First-principles data

| compound | symmetry | system | method | remark | result | experiment |
|---|---|---|---|---|---|---|
| HfGeO4 (hafnium germanate) | Cmmm | neutral antisite hafnium on the germanium sublattice, 24-atom supercell, referenced to the pure elements | AM05 | doubtful: it includes the strain energy of another functional's geometry | defect formation energy -5.65 eV | - |
| RbSb2Se4(001) | P-1 | 9.3 Å thin film | optPBE-vdW | doubtful: it includes the strain energy of another functional's geometry | surface energy 0.29 J/m² | - |
| Cu11Sb3 | Pm | neutral antisite antimony on the copper sublattice (site 1 of 11), supercell of 28 atoms | GGA-PBEsol | - | density of states within about 0.4 eV of the Fermi level 0.247 states/eV per atom | - |
| LaGa4Al(110) | Cmcm | 4.3 Å thin film | r2SCAN+SOC | - | density of states within about 0.2 eV of the Fermi level 0.436 states/eV per atom | - |
| HfPt3S8 | C2/m | - | MACE-MPA-0+D3(BJ) (machine-learned potential) | without LO-TO splitting | top optical phonon 345 cm⁻¹ | - |
| TiTe2 (titanium ditelluride) | R-3m | ultrathin sheet, N = 4 layers | rVV10 | - | work function 5.02 eV | TiTe2 (1T-CdI2 type, P-3m1): work function 5.5 eV ((001) face, very-low-energy electron diffraction) |
| Co2AlSi2 | P-3m1 | iridium replacing aluminum, 1 in every 6 substituted | MS-PBEl | - | density of states within about 0.4 eV of the Fermi level 0.447 states/eV per atom | - |
| Hf2Zr3TiFeSe2 | Cm | - | HSEsol | - | calculated band gap 0.00 eV | - |
| Fe2Pt3(010) | Fdd2 | 6.5 Å thin film | r2SCAN meta-GGA | - | work function 4.75 eV | - |
| MgTe (magnesium telluride) | R3m | - | HSE06 hybrid DFT | - | lattice constant a 4.575 Å; lattice constant c 33.53 Å | - |
| SnTeS4 | Pmn21 | ultrathin sheet, N = 3 layers | TASK | - | electron affinity 4.81 eV | - |
| Hf3MoC3N | Amm2 | - | vdW-DF-cx | - | calculated band gap 0.00 eV | - |